According to HSE06@PBE, SiZrO4 (P21) has a computed smallest valence-to-conduction band gap at the same k-point of 4.327 eV.
According to PBE+D3, zincblende aluminum phosphide (F-43m) (+0.75% shear strain between [110] and [001]) (remark: doubtful) has an electron effective mass of 0.32 m0.
At the MS2 level, the La-Au compound LaAu (Cmcm) (+1% biaxial strain in the (001) plane, other dimensions held) shows a density of states within about 0.2 eV of the Fermi energy of 0.742 states/eV per atom and an average Fermi velocity of 4.365 10⁵ m/s.
According to GGA-PBE, the W-Ta compound WTa (Cmmm) has a density ρ of 17.79 g/cm³, a ⟨dNN⟩ of 2.790 Å, a lattice parameter along the a axis of 3.240 Å, a b-axis lattice constant of 4.625 Å, a lattice parameter c of 4.544 Å and an average nearest-neighbor distance at the 8-coordinate Ta site of 2.807 Å.
At the rev-vdW-DF2 level, Ti4SSe7 (P3m1) shows an E_f of -1.19 eV atom⁻¹.
At the GGA-PBEsol level, RbN2 (I4/mmm) shows a computed energy gap of 0.00 eV.
At the HSE level, AlB5N6 (P-62m) shows a computed smallest valence-to-conduction band gap at the same k-point of 4.738 eV.
At the MACE-MPA-0 (machine-learned potential) level, Na2ZnSiO4 (Pc) (-2.4% biaxial strain in the (001) plane) shows a strain energy of 3.644 meV per atom and a mean in-plane stress σ∥ (positive = tensile) of -1.784 GPa.
According to GGA-PBE, α-quartz SiO2 (P3221) (+1.6% biaxial strain in the (0001) plane) has an average volume per atom of 13.8 Å³ per atom. Experiment gives unstrained SiO2 (P3121) a volume of 12.62 Å³/atom (diffraction).
According to GGA-PBEsol, thallium bismuth chloride (TlBiCl4) (Cmmm) has an average electronic part of the relative permittivity of 4.148 and a direction-averaged n(0) of 2.037.
At the HSE06@PBE level, zirconium platinum sulfide (ZrPtS4) (P2/m) shows a computed smallest valence-to-conduction band gap at the same k-point of 1.769 eV.
According to PBE+U, barium yttrium cobalt oxide (Ba4Y2Co6O13) (Fmmm) has a maximum spin magnetic moment on a single atom of 2.590 Bohr magnetons.
At the GGA-PBEsol level, cobalt digermanide (CoGe2) (P-3m1) shows an E_f of -0.04 eV atom⁻¹.
At the GGA-PBE level, Sc7InN8 (C2/m) shows an average volume per atom of 11.7 Å³ per atom.
At the PET-OMAD-S (machine-learned potential) level, MgCd4S4Se (I-4m2) shows an elastic constant C44 of 23.66 GPa.
At the GGA-PBE level, tetragonal Ruddlesden-Popper Sr3Hf2O7 (I4/mmm) (-0.8% biaxial strain in the (001) plane) shows a computed energy gap of 3.77 eV.